Computed values

Within r²SCAN+rVV10, the (001) Sc2Te5O13 surface (P-1, no. 2) is found to have a semilocal electron affinity of 2.14 eV and a semilocal ionisation energy of 5.41 eV.

Within r²SCAN+rVV10, the (110) surface of AgCuInGaTe4 (I-4) is found to have a semilocal electron affinity of 4.19 eV and a semilocal ionisation energy of 4.92 eV.

Within r²SCAN+rVV10, the (111) Rb2SiF6 surface (Fm-3m, no. 225) is found to have a semilocal electron affinity of -0.26 eV and a semilocal ionisation energy of 8.11 eV.

Within r²SCAN+U+rVV10, the (011) Ca2NiTeO6 surface (P21/c, no. 14) (remark: about 1.0 eV more on a face of like energy) is found to have a semilocal electron affinity of 2.23 eV and a semilocal ionisation energy of 5.52 eV.

The (010) surface of Cu2ZnSiTe2S2 (Fmm2) was studied in r²SCAN+rVV10 (remark: a learned potential puts a cut that couldn't be used 0.13 J/m² lower), where its semilocal electron affinity equals 4.50 eV and its semilocal ionisation energy equals 4.91 eV.

Within r²SCAN+rVV10, the (20-1) Bi2AsS2 surface (C2/m, no. 12) is found to have a semilocal electron affinity of 3.79 eV and a semilocal ionisation energy of 4.19 eV.

Within r²SCAN+rVV10, the (110) beta-Zn2V2O7 surface (remark: about 0.7 eV more on a face of like energy) is found to have a semilocal electron affinity of 5.23 eV and a semilocal ionisation energy of 7.56 eV.

the (110) CaNbO4 surface (P-1, no. 2) was studied in r²SCAN+rVV10, where its semilocal electron affinity equals 2.97 eV and its semilocal ionisation energy equals 6.47 eV.

Within r²SCAN+rVV10, the (10-10) surface of LiCaAlF6 (P-31c) is found to have a semilocal electron affinity of 0.86 eV and a semilocal ionisation energy of 9.66 eV.

The (110) surface of In2GeSe (I-42d) was studied in r²SCAN+rVV10, where its semilocal electron affinity equals 4.82 eV and its semilocal ionisation energy equals 5.04 eV.

In the lab, CaTe (Fm-3m) shows an electron affinity of 3.53 eV (temperature dependence of conductivity and thermionic emission). the (100) rock-salt CaTe surface (Fm-3m, no. 225) was studied in r²SCAN+rVV10, where its semilocal electron affinity equals 3.04 eV and its semilocal ionisation energy equals 4.77 eV.

Within r²SCAN+rVV10, the (110) ordered CdTe0.25Se0.5S0.25 surface (I-42m, no. 121) is found to have a semilocal electron affinity of 4.80 eV and a semilocal ionisation energy of 5.88 eV.

Within r²SCAN+rVV10, the (110) ordered Ge0.5Si0.5S2 surface (I-4, no. 82) is found to have a semilocal electron affinity of 4.01 eV and a semilocal ionisation energy of 6.70 eV.

the (001) Zr3SiO8 surface (I-42m, no. 121) was studied in r2SCAN (remark: about 0.4 eV less on a face of like energy), where its semilocal electron affinity equals 3.40 eV and its semilocal ionisation energy equals 7.93 eV.

The (10-11) surface of Cr2UO6 (P-31m) was studied in r²SCAN+rVV10 (remark: about 0.8 eV more on a face of like energy), where its semilocal electron affinity equals 4.92 eV and its semilocal ionisation energy equals 5.81 eV.

the (100) ZnAl2Te4 surface (I-4, no. 82) was studied in r²SCAN+rVV10 (remark: about 0.4 eV less on a face of like energy), where its semilocal electron affinity equals 4.12 eV and its semilocal ionisation energy equals 6.02 eV.